Calculated properties

Crystal & Space group & Case & Method & Calculated band gap E$_{g}$ [eV] & lab value \\
\hline
ordered Ta$_{0.5}$Nb$_{0.5}$Pd$_{3}$ & P$\bar{6}$m2, #187 & (11$\bar{2}$0) plane strained biaxially by -1% & HSE06 & 0.00 & - \\
BaCaGeS4 & P21/m & - & N12-SX & 3.57 & - \\
MgPt$_{4}$PdSb & P4/mmm, #123 & (001) plane strained biaxially by -0.75% & HSE06 & 0.00 & - \\
MgY$_{2}$SiO$_{6}$ & R$\bar{3}$, #148 & - & MN12-SX & 7.20 & - \\
C4H12Al2B12Cl12 & P21/c & at 3 GPa & DD-r2SCANH & 5.68 & - \\
CuGeO$_{3}$ & P2$_{1}$/c, #14 & (001) plane strained biaxially by -1.5% & PBEsol & 0.00 & unstrained CuGeO3 (orthorhombic chain germanate, Pmma): band gap = 3.5 eV (optical absorption) \\
Pb2Zn2SeTe3 & P-4m2 & - & HSE06 & 0.59 & - \\
Cs$_{2}$PdHgBr$_{6}$ & I4/mmm, #139 & - & evGW0@PBEsol & 2.48 & - \\
In$_{5}$AlN$_{3}$As$_{3}$ & P3m1, #156 & shear strain of +1.5% between the [0001] and [11$\bar{2}$0] directions & HSE06 & 0.00 & - \\
Mg2Pb3Se4Te & Imm2 & - & LDA & 0.75 & - \\
Mg2La3Sn & Cmmm & +2.4% uniaxial strain along [010] & PBEsol+SOC & 0.00 & - \\
SrGe$_{2}$I$_{6}$ & C2/m, #12 & - & HSE06 & 2.95 & - \\
Zr2W3TiC6 & P4mm & +2% biaxial strain in the (100) plane & LDA & 0.00 & - \\
Tl2In2SbTe3 & Imm2 & - & PBEsol & 0.00 & - \\
C4H10N4Se2 & P21/c & - & rVV10 & 2.16 & - \\
Sn$_{3}$Mg$_{2}$Se$_{2}$Te$_{3}$ & Immm, #71 & - & PBE0 & 1.19 & - \\